First-principles data

Task: estimate the DFT-r2SCAN result for triclinic Ca$_{8}$Nb$_{7}$O$_{32}$P (P1) (no spin).
Answer: volume 14.0 Å³ per atom

Task: estimate the r2SCAN+rVV10 result for NaBa2IO6 (Fm-3m).
Answer: volume 14.3 Å³ per atom

Task: estimate the DFT-r2SCAN result for LiSc4Se5 (I4/m).
Answer: volume 20.2 Å³ per atom

Task: estimate the DFT-HSE06 result for Li2MoO4 (Fddd) (no spin).
Answer: volume 15.4 Å³ per atom
In the lab, Li2MoO4 (R-3) shows a volume of 13.49 Å³/atom (150 K, diffraction).

Q: What does DFT-HSE06 give for triclinic W$_{8}$Cu$_{3}$Bi$_{4}$LiO$_{32}$ (P-1)?
A: The volume is 13.4 Å³ per atom.

Q: What does DFT-r2SCAN give for monoclinic Ba$_{2}$SiTe$_{4}$ (P2$_{1}$/m)?
A: The volume is 38.3 Å³ per atom.

Task: estimate the DFT-r2SCAN result for NaSc3S4 (R-3m).
Answer: volume 18.8 Å³ per atom

Q: What does r2SCAN+rVV10 give for InGa3Se4 (P3m1)?
A: The volume is 25.7 Å³ per atom.

Task: estimate the r2SCAN+rVV10 result for monoclinic GaInTe$_{3}$ (Cc).
Answer: volume 33.7 Å³ per atom

Q: What does DFT-r2SCAN give for rhombohedral Al$_{3}$ZnSc$_{4}$ (R-3m)?
A: The volume is 19.0 Å³ per atom.

Q: What does DFT-r2SCAN give for Zn3BeTe4 (P-43m)?
A: The volume is 27.0 Å³ per atom.

Task: estimate the DFT-r2SCAN result for RbAgO2 (Cmcm).
Answer: volume 21.2 Å³ per atom